Relaxed structures from a DFT study of Ag on Mg's site in MgF2 (P42/mnm)

They can include metastable forms and reference structures, such as a clean host or a free molecule. Learned potentials proposed many of the starting structures, and made any amorphous part.

A periodic cell (1 Ag, 52 F and 25 Mg atoms, charge -1), relaxed in r2SCAN with forces of up to 0.17 eV/Å left:
78
Lattice="9.2388 0 -3.0447 0 4.6194 -9.1341 4.6194 9.2388 0" pbc="T T T"
Mg 6.886 6.951 -10.627
F 10.149 8.324 -10.629
F 8.332 10.116 -10.649
Mg 11.501 11.506 -10.63
F 10.127 12.937 -10.62
F 8.202 5.641 -10.304
Mg 4.585 4.643 -9.132
Mg 9.235 4.619 -9.08
F 10.657 6.044 -9.112
F 5.917 6.087 -9.096
F 1.605 6.18 -9.139
F 3.285 7.912 -9.135
F 7.774 7.914 -9.097
Mg 9.23 9.217 -9.124
Mg 4.641 9.294 -9.133
F 10.613 10.616 -9.112
F 6.035 10.667 -9.136
F 12.433 12.439 -9.116
F 7.837 12.46 -9.133
F 12.949 10.157 -7.665
F 5.521 3.725 -7.638
F 3.719 5.535 -7.573
F 8.325 5.551 -7.561
Mg 6.918 6.933 -7.61
Mg 2.356 6.969 -7.592
F 10.143 8.324 -7.601
F 5.536 8.352 -7.61
F 3.709 10.147 -7.592
F 8.329 10.136 -7.618
Mg 6.963 11.537 -7.588
Mg 11.539 11.55 -7.609
F 1.03 3.611 -7.272
F 3.314 3.164 -6.053
F 7.767 3.296 -6.119
Mg 4.639 4.611 -6.09
Mg 9.224 4.608 -6.079
F 6.023 6.018 -6.087
F 10.628 5.998 -6.106
F 7.842 7.838 -6.09
F 3.236 7.858 -6.072
Mg 4.64 9.248 -6.098
Mg 9.224 9.246 -6.088
F 6.093 10.566 -6.06
F 10.545 10.696 -6.126
F 12.829 10.254 -4.924
Mg 2.326 2.306 -4.57
Mg 6.896 2.324 -4.592
F 5.532 3.723 -4.558
F 10.152 3.705 -4.584
F 3.72 5.534 -4.578
F 8.328 5.504 -4.567
Mg 2.312 6.929 -4.566
Mg 6.947 6.923 -4.568
Mg 11.508 6.886 -4.586
F 5.541 8.306 -4.616
F 10.147 8.322 -4.605
F 0.915 3.698 -4.514
F 8.344 10.132 -4.541
F 1.433 1.416 -3.063
F 3.25 3.241 -3.067
Mg 4.631 4.643 -3.054
F 6.085 5.948 -3.079
F 3.208 7.811 -3.065
F 7.943 7.773 -3.081
Mg 4.632 9.234 -3.099
Ag 9.223 0.018 -3.045
F 6.03 1.396 -3.046
F 7.828 3.188 -3.042
Mg 9.223 4.562 -3.043
F 10.578 5.945 -3.043
F 12.269 7.666 -3.04
Mg 9.28 9.213 -3.047
F 5.657 8.224 -1.858
F 3.742 0.921 -1.56
Mg 2.364 2.349 -1.548
F 5.529 3.742 -1.531
F 3.712 5.53 -1.549
Mg 6.974 6.91 -1.548

A periodic cell (1 Ag, 52 F and 25 Mg atoms, charge +1, atomic moments summing to 2 μB), relaxed in r2SCAN with forces of up to 0.11 eV/Å left:
78
Lattice="9.2388 0 -3.0447 0 4.6194 -9.1341 4.6194 9.2388 0" pbc="T T T"
Mg 6.873 6.978 -10.651
F 10.172 8.313 -10.655
F 10.144 12.937 -10.654
F 8.308 5.544 -10.57
F 8.351 10.109 -10.641
Mg 11.497 11.504 -10.607
Mg 4.626 4.623 -9.135
F 6.019 6.025 -9.14
F 10.638 6.017 -9.146
F 1.452 6.063 -9.139
F 3.224 7.843 -9.139
F 7.843 7.818 -9.141
Mg 9.259 9.193 -9.121
Mg 4.613 9.263 -9.142
F 10.626 10.618 -9.1
F 6.005 10.679 -9.139
F 7.819 12.475 -9.14
F 12.453 12.464 -9.141
Mg 9.239 4.618 -9.036
F 5.523 3.708 -7.612
F 3.708 5.536 -7.621
F 8.314 5.522 -7.575
Mg 6.923 6.933 -7.604
Mg 2.367 6.968 -7.573
F 5.533 8.344 -7.638
F 10.158 8.31 -7.596
F 8.346 10.116 -7.617
F 3.699 10.158 -7.621
F 12.956 10.169 -7.646
Mg 6.992 11.503 -7.615
Mg 11.541 11.553 -7.602
F 0.934 3.692 -7.525
F 3.221 3.222 -6.102
F 7.832 3.209 -6.072
Mg 4.615 4.633 -6.096
Mg 9.227 4.605 -6.06
F 6.016 6.024 -6.09
F 10.626 5.998 -6.113
F 7.848 7.833 -6.088
F 3.236 7.859 -6.065
Mg 9.248 9.225 -6.081
Mg 4.635 9.252 -6.118
F 6.03 10.648 -6.107
F 10.641 10.635 -6.076
F 12.928 10.165 -4.654
Mg 2.321 2.304 -4.576
Mg 6.871 2.355 -4.562
F 5.516 3.742 -4.561
F 10.164 3.7 -4.557
F 3.705 5.548 -4.582
Mg 2.312 6.929 -4.567
Mg 6.94 6.925 -4.574
Mg 11.495 6.889 -4.606
F 5.549 8.335 -4.604
F 10.155 8.322 -4.556
F 8.34 10.149 -4.566
F 0.906 3.688 -4.532
F 8.33 5.514 -4.54
F 3.236 3.24 -3.078
Mg 4.603 4.665 -3.057
Mg 4.624 9.24 -3.142
F 1.41 1.393 -3.038
F 6.044 1.383 -3.038
F 7.858 3.178 -3.04
Mg 9.251 4.594 -3.036
F 6.02 6.039 -3.037
F 10.639 6.015 -3.039
F 3.226 7.839 -3.032
F 7.844 7.833 -3.038
F 12.411 7.795 -3.039
Mg 9.237 9.235 -3.043
Mg 2.365 2.353 -1.57
F 5.554 8.313 -1.608
F 3.72 0.921 -1.524
F 5.512 3.748 -1.537
F 3.691 5.545 -1.522
Mg 6.99 6.88 -1.527
Ag 0.004 0.003 -0.001

A periodic cell (1 Ag, 52 F and 25 Mg atoms, charge +3), relaxed in r2SCAN:
78
Lattice="9.2388 0 -3.0447 0 4.6194 -9.1341 4.6194 9.2388 0" pbc="T T T"
Mg 6.848 7.01 -10.659
F 10.186 8.302 -10.659
F 10.159 12.939 -10.661
F 8.313 5.501 -10.623
F 8.378 10.105 -10.639
Mg 11.472 11.485 -10.563
F 6.039 6.007 -9.155
F 10.626 6.008 -9.156
F 7.86 7.786 -9.151
Mg 4.628 4.61 -9.139
F 1.36 5.986 -9.133
F 3.181 7.799 -9.141
Mg 9.264 9.174 -9.118
Mg 4.595 9.258 -9.149
F 10.619 10.608 -9.068
F 5.994 10.681 -9.144
F 7.814 12.473 -9.144
F 12.454 12.468 -9.14
Mg 9.235 4.614 -8.996
F 5.519 8.335 -7.651
F 12.959 10.181 -7.658
F 0.9 3.697 -7.569
F 5.527 3.708 -7.603
F 3.697 5.536 -7.635
F 8.296 5.508 -7.553
Mg 6.923 6.936 -7.604
F 10.161 8.298 -7.588
F 8.352 10.095 -7.611
F 3.687 10.166 -7.633
Mg 7.015 11.477 -7.637
Mg 11.542 11.552 -7.587
Mg 2.386 6.983 -7.535
F 3.198 3.238 -6.128
Mg 4.606 4.639 -6.101
F 6.007 6.029 -6.091
F 10.62 5.99 -6.13
F 7.854 7.828 -6.086
Mg 9.255 9.218 -6.077
Mg 4.631 9.258 -6.133
F 10.664 10.619 -6.051
F 6.011 10.674 -6.135
F 7.848 3.187 -6.043
Mg 9.231 4.6 -6.045
F 3.242 7.866 -6.044
Mg 2.32 2.306 -4.591
F 5.508 3.761 -4.565
F 3.698 5.557 -4.59
Mg 2.31 6.928 -4.566
Mg 6.938 6.922 -4.574
Mg 11.478 6.876 -4.642
F 5.566 8.35 -4.625
F 8.335 10.151 -4.575
F 12.961 10.163 -4.612
Mg 6.846 2.381 -4.541
F 0.903 3.678 -4.52
F 10.173 3.689 -4.545
F 8.341 5.522 -4.525
F 10.163 8.32 -4.543
Mg 4.625 9.243 -3.183
F 3.24 3.249 -3.107
Mg 4.596 4.683 -3.059
F 1.408 1.388 -3.039
F 6.048 1.382 -3.034
F 7.868 3.174 -3.034
Mg 9.267 4.598 -3.029
F 6 6.071 -3.027
F 10.681 6.057 -3.038
F 3.234 7.851 -3.023
F 7.821 7.851 -3.022
F 12.499 7.876 -3.047
Mg 9.233 9.246 -3.039
Mg 2.386 2.368 -1.614
F 5.548 8.358 -1.555
F 3.702 0.917 -1.517
F 5.484 3.752 -1.54
F 3.678 5.559 -1.517
Mg 7.013 6.846 -1.519
Ag 0 0.002 -0.002

A periodic cell (1 Ag, 52 F and 25 Mg atoms, charge -3), relaxed in r2SCAN:
78
Lattice="9.2388 0 -3.0447 0 4.6194 -9.1341 4.6194 9.2388 0" pbc="T T T"
F 8.353 10.026 -10.75
Mg 6.91 6.908 -10.659
Mg 11.553 11.592 -10.648
F 10.113 12.97 -10.632
F 8.267 5.628 -10.478
F 10.306 8.489 -10.374
Mg 9.205 4.601 -9.213
F 8.149 12.036 -9.159
Ag 1.392 4.71 -9.095
Mg 4.387 4.673 -9.122
F 5.949 6.032 -9.118
F 10.637 6.002 -9.072
F 3.244 7.855 -9.132
F 7.773 7.909 -9.1
Mg 4.595 9.244 -9.117
Mg 9.188 9.328 -9.098
F 6.074 10.531 -9.144
F 10.612 10.699 -9.086
F 12.344 12.516 -9.062
Mg 2.215 6.883 -7.66
F 5.472 3.738 -7.592
F 8.314 5.57 -7.643
Mg 6.885 6.912 -7.625
Mg 11.541 6.96 -7.636
F 5.513 8.318 -7.588
F 10.128 8.362 -7.601
F 3.705 10.135 -7.572
F 12.947 10.168 -7.625
Mg 6.923 11.524 -7.614
Mg 11.514 11.582 -7.591
F 8.29 10.094 -7.522
F 3.904 5.74 -7.442
F 5.32 12.469 -7.247
Mg 9.224 4.697 -6.163
F 3.223 3.217 -6.077
F 7.792 3.307 -6.108
Mg 4.629 4.63 -6.06
F 10.599 6.121 -6.14
F 3.236 7.84 -6.053
F 7.844 7.806 -6.083
F 12.386 7.863 -6.135
Mg 4.615 9.223 -6.062
Mg 9.239 9.213 -6.066
F 10.585 10.665 -6.106
F 6.101 5.967 -6.046
F 6.134 10.464 -6.012
F 10.35 3.927 -4.863
F 12.902 10.228 -4.787
Mg 2.299 2.303 -4.568
Mg 6.961 2.3 -4.574
F 0.886 3.708 -4.58
F 5.493 3.653 -4.591
F 8.388 5.507 -4.566
Mg 11.573 6.924 -4.556
F 5.522 8.259 -4.581
F 10.133 8.301 -4.579
F 8.356 10.134 -4.559
F 3.724 5.534 -4.528
Mg 6.971 6.888 -4.542
F 1.406 1.374 -3.091
F 6.051 1.386 -3.091
F 10.067 2.521 -3.086
F 3.244 3.196 -3.095
F 7.689 3.311 -3.057
Mg 9.389 4.389 -3.062
F 6.125 5.833 -3.117
F 7.899 7.804 -3.06
Mg 4.635 4.565 -3.041
F 10.643 5.941 -3.035
F 12.358 7.76 -3.047
Mg 4.611 9.202 -3.002
Mg 9.297 9.229 -3.047
F 5.457 7.916 -1.893
F 3.865 1.069 -1.671
F 3.718 5.502 -1.556
Mg 6.984 6.82 -1.553
Mg 2.23 2.281 -1.486
F 5.496 3.678 -1.499

A periodic cell (1 Ag, 52 F and 25 Mg atoms, charge -2, atomic moments summing to 0.5 μB), relaxed in r2SCAN with forces of up to 0.17 eV/Å left:
78
Lattice="9.2388 0 -3.0447 0 4.6194 -9.1341 4.6194 9.2388 0" pbc="T T T"
Mg 6.93 6.926 -10.653
F 8.37 10.077 -10.7
Mg 11.574 11.576 -10.656
F 10.139 12.963 -10.641
F 8.249 5.594 -10.472
F 10.326 8.525 -10.416
Mg 9.2 4.614 -9.158
Mg 4.563 4.624 -9.129
Ag 0.877 4.689 -9.135
F 5.957 6.049 -9.111
F 10.63 6.02 -9.103
F 3.296 7.807 -9.135
F 7.809 7.901 -9.107
Mg 4.614 9.245 -9.132
Mg 9.221 9.309 -9.093
F 6.073 10.561 -9.141
F 10.598 10.724 -9.09
F 7.952 12.291 -9.137
F 12.38 12.491 -9.071
F 5.509 3.737 -7.596
F 3.729 5.558 -7.567
F 8.31 5.565 -7.622
Mg 2.241 6.933 -7.633
Mg 6.913 6.936 -7.621
Mg 11.543 6.941 -7.63
F 5.533 8.326 -7.608
F 10.149 8.359 -7.604
F 3.715 10.124 -7.58
F 8.325 10.124 -7.557
F 12.944 10.148 -7.648
Mg 6.929 11.489 -7.588
Mg 11.539 11.566 -7.586
F 5.429 12.561 -7.207
F 3.247 3.188 -6.075
F 7.814 3.283 -6.099
Mg 4.612 4.619 -6.078
Mg 9.223 4.696 -6.134
F 6.034 6.002 -6.087
F 10.6 6.116 -6.127
F 3.264 7.787 -6.086
F 7.852 7.814 -6.084
Mg 4.628 9.206 -6.079
Mg 9.251 9.22 -6.063
F 10.593 10.667 -6.103
F 6.125 10.472 -6.022
F 10.333 3.923 -4.809
F 12.881 10.198 -4.774
Mg 2.301 2.303 -4.569
Mg 6.947 2.298 -4.565
F 5.51 3.671 -4.597
F 8.368 5.504 -4.56
Mg 6.957 6.888 -4.555
Mg 11.583 6.941 -4.557
F 5.525 8.267 -4.596
F 10.156 8.328 -4.562
F 8.345 10.13 -4.551
F 0.905 3.722 -4.549
F 3.705 5.51 -4.547
F 1.397 1.39 -3.08
F 10.188 2.452 -3.06
F 3.267 3.164 -3.067
Mg 9.396 4.423 -3.054
Mg 4.638 4.569 -3.051
F 6.12 5.84 -3.117
F 3.166 7.85 -3.097
F 7.906 7.789 -3.067
F 6 1.417 -3.048
F 7.762 3.276 -3.05
F 10.655 5.967 -3.039
F 12.425 7.752 -3.042
Mg 4.602 9.214 -3.041
Mg 9.263 9.231 -3.037
F 5.504 7.961 -1.932
F 3.725 0.928 -1.554
F 3.718 5.496 -1.557
Mg 6.979 6.823 -1.568
Mg 2.251 2.321 -1.519
F 5.524 3.694 -1.508

A periodic cell (1 Ag, 52 F and 25 Mg atoms, atomic moments summing to 1 μB), relaxed in r2SCAN with forces of up to 0.22 eV/Å left:
78
Lattice="9.2388 0 -3.0447 0 4.6194 -9.1341 4.6194 9.2388 0" pbc="T T T"
F 10.158 8.32 -10.65
Mg 6.896 6.955 -10.637
F 8.347 10.129 -10.647
Mg 11.518 11.522 -10.618
F 10.149 12.945 -10.644
F 8.26 5.593 -10.426
Ag 0.007 4.624 -9.131
Mg 4.609 4.628 -9.133
Mg 9.237 4.619 -9.057
F 10.646 6.032 -9.123
F 1.454 6.065 -9.138
F 5.964 6.059 -9.114
F 3.224 7.847 -9.137
F 7.803 7.877 -9.116
Mg 9.242 9.214 -9.123
Mg 4.623 9.255 -9.14
F 10.625 10.621 -9.117
F 6.014 10.664 -9.138
F 7.823 12.469 -9.139
F 12.443 12.45 -9.121
F 12.948 10.16 -7.657
F 5.522 3.718 -7.627
F 3.697 5.527 -7.603
F 8.325 5.541 -7.567
Mg 6.922 6.933 -7.606
Mg 2.34 6.953 -7.581
F 5.524 8.338 -7.624
F 10.15 8.32 -7.601
F 8.336 10.133 -7.618
F 3.705 10.155 -7.619
Mg 6.964 11.526 -7.601
Mg 11.538 11.55 -7.604
F 0.978 3.646 -7.383
F 3.273 3.188 -6.075
F 7.799 3.26 -6.099
Mg 4.627 4.618 -6.093
Mg 9.229 4.609 -6.068
F 6.019 6.019 -6.09
F 10.634 6.001 -6.101
F 7.844 7.838 -6.088
F 3.228 7.856 -6.078
Mg 4.633 9.248 -6.11
Mg 9.236 9.239 -6.085
F 6.064 10.598 -6.079
F 10.591 10.67 -6.103
F 12.885 10.212 -4.796
Mg 2.325 2.307 -4.575
Mg 6.899 2.331 -4.578
F 5.526 3.724 -4.56
F 10.158 3.702 -4.559
F 3.713 5.537 -4.577
F 8.339 5.519 -4.554
Mg 2.312 6.929 -4.567
Mg 6.941 6.924 -4.572
Mg 11.522 6.904 -4.598
F 5.539 8.316 -4.611
F 10.166 8.33 -4.575
F 8.341 10.14 -4.551
F 0.914 3.697 -4.521
F 1.42 1.407 -3.058
F 3.238 3.236 -3.061
Mg 4.62 4.644 -3.055
F 6.059 5.981 -3.062
F 3.217 7.826 -3.055
F 7.9 7.798 -3.064
Mg 4.627 9.239 -3.122
F 6.042 1.387 -3.039
F 7.849 3.192 -3.04
Mg 9.24 4.602 -3.039
F 10.639 6.011 -3.042
F 12.406 7.793 -3.041
Mg 9.255 9.229 -3.045
F 5.603 8.265 -1.752
Mg 2.344 2.334 -1.559
F 3.715 0.913 -1.535
F 5.515 3.728 -1.531
F 3.705 5.537 -1.527
Mg 6.966 6.903 -1.541

A periodic cell (1 Ag, 52 F and 25 Mg atoms, charge +2, atomic moments summing to 1 μB), relaxed in r2SCAN:
78
Lattice="9.2388 0 -3.0447 0 4.6194 -9.1341 4.6194 9.2388 0" pbc="T T T"
Mg 6.856 6.993 -10.658
F 10.185 8.303 -10.664
F 10.153 12.934 -10.662
F 8.323 5.521 -10.606
F 8.367 10.098 -10.64
Mg 11.486 11.493 -10.577
F 6.032 6.01 -9.154
F 10.629 6.011 -9.153
F 7.858 7.79 -9.153
Mg 4.63 4.612 -9.138
F 1.383 5.997 -9.139
F 3.192 7.804 -9.142
Mg 9.268 9.174 -9.119
Mg 4.601 9.257 -9.146
F 10.62 10.61 -9.083
F 5.997 10.68 -9.142
F 7.816 12.469 -9.143
F 12.453 12.467 -9.142
Mg 9.243 4.608 -9.011
F 5.523 8.333 -7.653
F 12.955 10.174 -7.658
F 5.524 3.706 -7.609
F 3.699 5.532 -7.633
F 8.306 5.51 -7.567
Mg 6.923 6.927 -7.606
F 10.162 8.301 -7.591
F 8.347 10.095 -7.62
F 3.689 10.157 -7.632
Mg 7.005 11.483 -7.624
Mg 11.54 11.552 -7.593
F 0.93 3.69 -7.531
Mg 2.378 6.968 -7.548
F 3.212 3.225 -6.115
F 7.841 3.194 -6.059
Mg 4.611 4.633 -6.1
Mg 9.225 4.598 -6.052
F 6.011 6.025 -6.091
F 10.62 5.99 -6.124
F 7.85 7.825 -6.089
F 3.24 7.861 -6.057
Mg 9.25 9.217 -6.08
Mg 4.637 9.252 -6.127
F 10.649 10.625 -6.065
F 6.021 10.655 -6.122
Mg 2.32 2.298 -4.588
Mg 6.856 2.367 -4.556
F 5.514 3.755 -4.56
F 3.698 5.549 -4.589
Mg 2.311 6.925 -4.568
Mg 6.938 6.923 -4.574
Mg 11.482 6.881 -4.632
F 5.555 8.339 -4.613
F 8.337 10.143 -4.57
F 12.932 10.161 -4.649
F 0.907 3.677 -4.521
F 10.172 3.691 -4.548
F 8.339 5.517 -4.527
F 10.162 8.319 -4.547
Mg 4.618 9.242 -3.169
F 3.24 3.238 -3.096
Mg 4.593 4.675 -3.061
F 1.41 1.383 -3.037
F 6.045 1.381 -3.037
F 7.863 3.169 -3.038
Mg 9.26 4.592 -3.034
F 10.668 6.045 -3.037
F 6.005 6.058 -3.026
F 3.231 7.838 -3.027
F 7.829 7.84 -3.027
F 12.473 7.847 -3.039
Mg 9.231 9.238 -3.041
Mg 2.374 2.356 -1.601
F 5.538 8.328 -1.574
F 3.708 0.916 -1.517
F 5.493 3.75 -1.54
F 3.675 5.546 -1.516
Mg 7.006 6.857 -1.522
Ag 4.618 9.23 -0.002

The host's own cell (MgF2), relaxed in HSE06 with the lattice held:
{"group": "P4_2/mnm", "cell": {"a": 4.619, "c": 3.045}, "sites": [["F", "4f", 0.1968, 0.8032, 0.5], ["Mg", "2a", 0, 0, 0]]}

A periodic cell (1 Ag, 52 F and 25 Mg atoms, charge +2, net moment 1 μB), relaxed in HSE06 with forces of up to 0.26 eV/Å left:
78
Lattice="9.2388 0 -3.0447 0 4.6194 -9.1341 4.6194 9.2388 0" pbc="T T T"
F 8.359 5.49 -10.679
Mg 6.834 7.01 -10.66
F 10.188 8.291 -10.668
F 10.16 12.934 -10.664
F 8.38 10.089 -10.638
Mg 11.468 11.476 -10.559
F 6.041 6.009 -9.164
F 10.63 6.009 -9.163
F 7.859 7.775 -9.164
F 12.45 12.469 -9.15
Mg 4.636 4.617 -9.138
F 1.327 5.942 -9.14
F 3.18 7.8 -9.146
Mg 9.268 9.156 -9.114
Mg 4.595 9.258 -9.144
F 10.62 10.6 -9.074
F 6.003 10.679 -9.144
F 7.82 12.465 -9.147
Mg 9.253 4.596 -8.996
F 5.516 8.333 -7.656
F 12.956 10.184 -7.663
F 5.521 3.71 -7.613
F 3.691 5.533 -7.64
F 8.31 5.505 -7.578
Mg 6.923 6.925 -7.605
F 10.163 8.291 -7.588
F 8.351 10.083 -7.623
F 3.69 10.167 -7.632
Mg 7.026 11.47 -7.623
Mg 11.532 11.556 -7.585
F 0.927 3.692 -7.549
Mg 2.4 6.984 -7.537
F 3.214 3.223 -6.118
F 7.83 3.197 -6.055
Mg 4.609 4.637 -6.103
Mg 9.212 4.593 -6.051
F 6.01 6.028 -6.092
F 10.619 5.981 -6.13
F 7.851 7.822 -6.088
Mg 9.252 9.212 -6.077
Mg 4.649 9.257 -6.129
F 10.646 10.627 -6.062
F 6.031 10.653 -6.125
F 3.242 7.869 -6.05
Mg 2.329 2.293 -4.595
Mg 6.835 2.379 -4.557
F 5.509 3.767 -4.557
F 3.697 5.559 -4.592
Mg 2.311 6.925 -4.568
Mg 6.938 6.924 -4.575
Mg 11.461 6.866 -4.643
F 5.551 8.344 -4.602
F 8.34 10.139 -4.566
F 12.933 10.158 -4.632
F 0.905 3.666 -4.516
F 10.17 3.683 -4.548
F 8.345 5.516 -4.524
F 10.17 8.317 -4.54
Mg 4.608 9.253 -3.183
F 3.241 3.249 -3.105
Mg 4.593 4.693 -3.066
F 1.411 1.38 -3.029
F 6.041 1.385 -3.033
F 7.858 3.17 -3.036
Mg 9.266 4.591 -3.036
F 10.681 6.05 -3.034
F 6.002 6.074 -3.016
F 3.23 7.84 -3.017
F 7.82 7.84 -3.016
F 12.533 7.907 -3.038
Mg 9.225 9.232 -3.041
Mg 2.393 2.373 -1.62
F 3.701 0.915 -1.515
F 5.48 3.761 -1.541
F 3.673 5.558 -1.512
Mg 7.026 6.839 -1.52
F 5.504 8.36 -1.502
Ag 4.62 9.231 -0.004

A periodic cell (1 Ag, 52 F and 25 Mg atoms, charge +1, net moment 2 μB), relaxed in HSE06 with forces of up to 0.14 eV/Å left:
78
Lattice="9.2388 0 -3.0447 0 4.6194 -9.1341 4.6194 9.2388 0" pbc="T T T"
F 10.17 8.313 -10.655
F 10.144 12.937 -10.653
F 8.317 5.536 -10.59
Mg 6.873 6.978 -10.649
F 8.349 10.11 -10.643
Mg 11.495 11.501 -10.611
Mg 4.626 4.624 -9.135
F 6.02 6.026 -9.14
F 10.639 6.016 -9.148
F 1.445 6.054 -9.138
F 3.227 7.845 -9.139
F 7.842 7.818 -9.14
Mg 9.257 9.194 -9.122
Mg 4.614 9.263 -9.14
F 10.627 10.618 -9.103
F 6.007 10.681 -9.138
F 7.818 12.473 -9.139
F 12.452 12.464 -9.143
Mg 9.239 4.618 -9.036
F 5.522 3.71 -7.613
F 3.708 5.537 -7.621
F 8.316 5.522 -7.578
Mg 6.923 6.934 -7.604
Mg 2.369 6.972 -7.575
F 5.533 8.346 -7.635
F 10.158 8.311 -7.598
F 8.347 10.117 -7.617
F 3.701 10.16 -7.619
F 12.956 10.168 -7.643
Mg 6.993 11.503 -7.613
Mg 11.54 11.554 -7.603
F 0.924 3.699 -7.545
F 3.22 3.222 -6.101
F 7.831 3.208 -6.074
Mg 4.615 4.632 -6.096
Mg 9.226 4.604 -6.062
F 6.015 6.025 -6.091
F 10.627 5.999 -6.112
F 7.848 7.832 -6.087
F 3.236 7.858 -6.067
Mg 9.248 9.225 -6.082
Mg 4.637 9.253 -6.116
F 6.032 10.649 -6.105
F 10.643 10.636 -6.077
Mg 2.323 2.304 -4.575
Mg 6.871 2.355 -4.565
F 5.516 3.74 -4.561
F 10.162 3.698 -4.559
F 3.705 5.547 -4.58
Mg 2.312 6.929 -4.567
Mg 6.94 6.923 -4.574
Mg 11.493 6.885 -4.604
F 5.547 8.336 -4.6
F 10.156 8.321 -4.557
F 8.341 10.147 -4.565
F 12.938 10.158 -4.633
F 0.907 3.689 -4.535
F 8.33 5.512 -4.543
F 3.235 3.239 -3.075
Mg 4.606 4.663 -3.056
Mg 4.624 9.24 -3.142
F 1.411 1.394 -3.035
F 6.045 1.384 -3.039
F 7.856 3.177 -3.04
Mg 9.249 4.594 -3.038
F 6.021 6.039 -3.038
F 10.636 6.013 -3.039
F 3.224 7.841 -3.03
F 7.843 7.832 -3.038
F 12.418 7.803 -3.04
Mg 9.237 9.233 -3.043
Mg 2.368 2.355 -1.567
F 5.546 8.321 -1.588
F 3.719 0.92 -1.525
F 5.513 3.748 -1.535
F 3.693 5.545 -1.522
Mg 6.99 6.879 -1.53
Ag 0.005 0.003 -0.002

A periodic cell (1 Ag, 52 F and 25 Mg atoms, net moment 1 μB), relaxed in HSE06 with forces of up to 0.25 eV/Å left:
78
Lattice="9.2388 0 -3.0447 0 4.6194 -9.1341 4.6194 9.2388 0" pbc="T T T"
Mg 6.9 6.95 -10.631
F 10.155 8.319 -10.649
F 8.342 10.13 -10.648
Mg 11.518 11.523 -10.626
F 10.147 12.946 -10.643
F 8.266 5.589 -10.431
Mg 4.608 4.628 -9.132
Mg 9.236 4.619 -9.053
F 10.649 6.033 -9.125
F 1.451 6.06 -9.137
F 5.964 6.056 -9.111
F 3.229 7.849 -9.137
F 7.805 7.878 -9.113
Mg 9.241 9.218 -9.123
Mg 4.624 9.257 -9.141
F 10.625 10.625 -9.121
F 6.013 10.672 -9.139
F 12.441 12.449 -9.124
F 7.814 12.472 -9.138
F 12.949 10.159 -7.658
F 5.519 3.717 -7.626
F 3.697 5.526 -7.601
F 8.326 5.541 -7.566
Mg 6.922 6.933 -7.607
Mg 2.342 6.955 -7.585
F 5.524 8.341 -7.624
F 10.149 8.322 -7.603
F 8.334 10.138 -7.618
F 3.708 10.156 -7.619
Mg 6.959 11.531 -7.594
Mg 11.538 11.55 -7.606
F 0.972 3.652 -7.388
F 3.271 3.19 -6.071
F 7.801 3.259 -6.102
Mg 4.628 4.617 -6.091
Mg 9.231 4.61 -6.067
F 6.02 6.019 -6.09
F 10.636 6.004 -6.096
F 7.843 7.839 -6.088
F 3.227 7.854 -6.08
Mg 4.633 9.247 -6.11
Mg 9.236 9.24 -6.087
F 6.062 10.599 -6.076
F 10.592 10.668 -6.107
F 12.891 10.207 -4.791
Mg 2.325 2.307 -4.572
Mg 6.904 2.326 -4.584
F 5.529 3.719 -4.56
F 10.155 3.701 -4.558
F 3.713 5.535 -4.575
F 8.339 5.516 -4.554
Mg 2.312 6.929 -4.566
Mg 6.941 6.924 -4.571
Mg 11.523 6.905 -4.59
F 5.537 8.317 -4.612
F 10.165 8.331 -4.577
F 8.344 10.141 -4.551
F 0.914 3.699 -4.52
F 1.422 1.408 -3.054
F 3.238 3.233 -3.058
Mg 4.623 4.64 -3.055
F 6.058 5.979 -3.066
F 3.214 7.823 -3.054
F 7.899 7.802 -3.066
Mg 4.626 9.238 -3.124
F 6.047 1.386 -3.039
F 7.851 3.185 -3.039
Mg 9.239 4.601 -3.037
F 10.634 6.008 -3.042
F 12.413 7.798 -3.041
Mg 9.256 9.229 -3.046
Ag 13.853 9.233 -3.048
F 5.598 8.269 -1.747
Mg 2.346 2.336 -1.554
F 3.715 0.911 -1.534
F 5.521 3.727 -1.53
F 3.708 5.538 -1.53
Mg 6.962 6.907 -1.548

A periodic cell (1 Ag, 52 F and 25 Mg atoms, charge -1), relaxed in HSE06 with forces of up to 0.18 eV/Å left:
78
Lattice="9.2388 0 -3.0447 0 4.6194 -9.1341 4.6194 9.2388 0" pbc="T T T"
Mg 6.89 6.945 -10.632
F 10.146 8.322 -10.628
F 8.328 10.117 -10.648
Mg 11.504 11.509 -10.638
F 10.124 12.938 -10.62
F 8.21 5.633 -10.328
Mg 4.587 4.646 -9.13
Mg 9.235 4.619 -9.09
F 10.66 6.045 -9.114
F 5.922 6.088 -9.098
F 1.591 6.165 -9.138
F 3.287 7.915 -9.136
F 7.773 7.912 -9.101
Mg 9.23 9.218 -9.124
Mg 4.639 9.294 -9.136
F 10.615 10.619 -9.117
F 6.03 10.669 -9.135
F 12.43 12.437 -9.116
F 7.835 12.466 -9.133
F 12.955 10.152 -7.663
F 5.521 3.724 -7.636
F 3.718 5.533 -7.573
F 8.33 5.547 -7.564
Mg 6.921 6.93 -7.612
Mg 2.353 6.966 -7.599
F 10.141 8.325 -7.603
F 5.539 8.353 -7.612
F 8.327 10.139 -7.62
F 3.713 10.15 -7.594
Mg 6.96 11.543 -7.591
Mg 11.542 11.546 -7.609
F 1.021 3.615 -7.292
F 3.312 3.163 -6.053
F 7.766 3.294 -6.117
Mg 4.638 4.612 -6.09
Mg 9.224 4.609 -6.076
F 6.026 6.019 -6.087
F 10.631 6 -6.101
F 7.838 7.838 -6.09
F 3.233 7.856 -6.076
Mg 4.64 9.247 -6.102
Mg 9.225 9.246 -6.09
F 6.095 10.567 -6.062
F 10.548 10.697 -6.125
F 12.838 10.248 -4.9
Mg 2.323 2.31 -4.569
Mg 6.9 2.318 -4.589
F 5.534 3.72 -4.558
F 10.149 3.704 -4.583
F 3.722 5.533 -4.575
F 8.325 5.503 -4.564
Mg 2.312 6.929 -4.567
Mg 6.943 6.926 -4.566
Mg 11.511 6.889 -4.579
F 5.535 8.31 -4.613
F 10.147 8.325 -4.605
F 0.909 3.702 -4.516
F 8.344 10.133 -4.543
F 1.435 1.418 -3.062
F 3.248 3.238 -3.061
Mg 4.631 4.641 -3.054
F 6.086 5.949 -3.076
F 3.205 7.81 -3.065
F 7.939 7.772 -3.079
Mg 4.631 9.235 -3.088
Ag 9.225 0.015 -3.044
F 6.032 1.389 -3.046
F 7.834 3.186 -3.043
Mg 9.224 4.563 -3.042
F 10.575 5.943 -3.042
F 12.283 7.683 -3.04
Mg 9.277 9.211 -3.048
F 5.649 8.229 -1.836
F 3.743 0.919 -1.559
F 3.715 5.532 -1.551
Mg 2.361 2.346 -1.54
F 5.534 3.741 -1.532
Mg 6.97 6.915 -1.545
